Calculated properties

## tetragonal Li4NbO4 in I4/m, #87
r2SCAN results
theoretical bandgap: 0.00 eV

## tetragonal Cu2NF in P-4m2, #115, -1.6% biaxial strain in the (001) plane
PBE results
lattice strain perpendicular to the (001) planes: 1.165 %

## tetragonal Sr2HfSnSe6 in P4/mmm, #123, at 2.5 GPa
PBE results
DOS within ~0.2 eV of EF: 0.454 states/eV per atom

## orthorhombic elemental gallium (Ga) in Cmcm, #63
PBEsol results
V/N: 18.2 A^3/atom
experimental value: volume 18.68 Å³/atom (257 K, diffraction)

## Mg4SnSiO8 in F-43m, -2.4% biaxial strain in the (001) plane
LDA results
theoretical Eg^dir: 3.247 eV

## tetragonal copper aluminum dioxide (CuAlO2) in P4/mmm, #123
LDA results
⟨vF⟩: 1.817 10⁵ m/s

## trigonal Co2Pd2SiGe in P3m1, #156
PBE+rVV10L results
DOS within ~0.2 eV of EF: 0.654 states/eV per atom

## rhombohedral CsLuCl4 in R-3m, #166
SevenNet-l3i5 (machine-learned potential) results
softest optical mode frequency at q = 0 (negative if unstable): 26.70 cm⁻¹

## cubic perovskite lead metastannate
r2SCAN results
V/N: 13.4 A^3/atom
experimental value: PbSnO3 (Fd-3m): volume 15.39 Å³/atom (diffraction)

## GaAl2Sb2As in Imm2
LDA results
ΔHf: -0.20 eV per atom

## orthorhombic WRuO4 in Cmmm, #65, +2% biaxial strain in the (010) plane
PBEsol results
longest Ru bond length in the first coordination shell: 2.056 Å
lattice strain perpendicular to the (010) planes: -0.772 %

## SnReSe4 in P-3m1
PBE results
remark: doubtful: it includes the strain energy of another functional's geometry
ΔHf: -0.10 eV per atom

## trigonal InGaAs2 in P3m1, #156
LDA results
ΔHf: -0.23 eV per atom

## tetragonal Ca2MgPbGe2 in P-4m2, #115, +1.2% biaxial strain in the (110) plane
PBE results
energy difference ΔE with respect to the unstrained lattice: 2.015 meV atom⁻¹
half-trace of the in-plane stress tensor (compression negative): 0.914 GPa

## LiIn2 in P-3m1
PBEsol+D3(BJ) results
remark: doubtful: it includes the strain energy of another functional's geometry
ΔHf: -0.17 eV per atom

## cubic La2RuAlO6 in Fm-3m, #225
LDA results
DOS within ~0.2 eV of EF: 0.416 states/eV per atom